We ran r2SCAN meta-GGA on TiGa₃Si₂ [Pmm2] and found that its calculated density is 5.09 g/cm3, its formation energy with respect to competing phases is 31 meV atom⁻¹, its cohesive energy per atom is 4.00 eV atom⁻¹ and its electronic DOS g(EF) is 0.26 per eV per atom. When LaYCo₂Ni₆B₂ [P6/mmm] (compare: mixture) is calculated with DFT-LDA, the LDA equilibrium volume is 11.86 A^3/atom, the E_f (LDA) is -0.411 eV atom⁻¹ and the largest magnetic moment on any atom from DFT-LDA is 1.04 μB. We ran PBEsol+DMFT at 600 K with a fixed double counting, paramagnetic on MnTiTe₂ [P3̄m1] (double counting: fixed, bands: pbesol, kelvin: 600) and found that its gap in the paramagnetic DMFT spectral function is 0.0 eV, its max. long-lived local moment mz (DMFT, PM phase) is 3.96 μB and its maximum instantaneous local moment along a single axis (DMFT) is 4.03 μB. When A15 Ti₃Pt is calculated with r2SCAN meta-GGA, the V/N is 16 A^3/atom. Experimentally, it has a volume of 15.91 Å³/atom (diffraction).